Computed values

Task: estimate the r2SCAN meta-GGA result for the chalcopyrite ZnGeAs2(101) surface (space group I-42d, #122).
Answer: surface energy γ 0.8 J m⁻²

Task: estimate the the RPA on formation and cohesion (on r2SCAN's orbitals) result for Ti3SiC2 (space group P63/mmc).
Answer: cohesive energy E_coh from ACFDT-RPA 6.27 eV per atom

Task: estimate the HSE06 hybrid DFT result for orthorhombic P2Se5 (space group Fdd2, #43).
Answer: calculated Eg 2.6 eV

Task: estimate the the RPA on formation and cohesion (on r2SCAN's orbitals) result for tetragonal C3H6ON2 (space group I4_1/a, #88).
Answer: cohesive energy E_coh from ACFDT-RPA 4.22 eV per atom and energy of formation from the elements within the RPA -0.28 eV per atom

Measurements on BiCa3N (Pm-3m) find a volume of 23.36 Å³/atom (diffraction).
Task: estimate the AFQMC on the volume (with the RPA's size correction and r2SCAN's curve) result for cubic antiperovskite BiCa3N.
Answer: bulk modulus from auxiliary-field quantum Monte Carlo 60.8 GPa and V0 (AFQMC) 23.31 Å^3/atom

Task: estimate the G₀W₀@r2SCAN, before the exciton result for olivine-type MgCaGeO4.
Answer: calculated fundamental gap from G0W0 without electron–hole interaction 6.78 eV

Q: What does r2SCAN meta-GGA give for hexagonal Al5Mn2 (space group P6_3/mmc, #194)?
A: The modulus of elasticity in shear is 74 GPa and the Young's modulus is 180 GPa.

Q: What does r2SCAN meta-GGA give for rhombohedral Sc2NF (space group R-3m, #166)?
A: The formation energy is -2.3 eV per atom.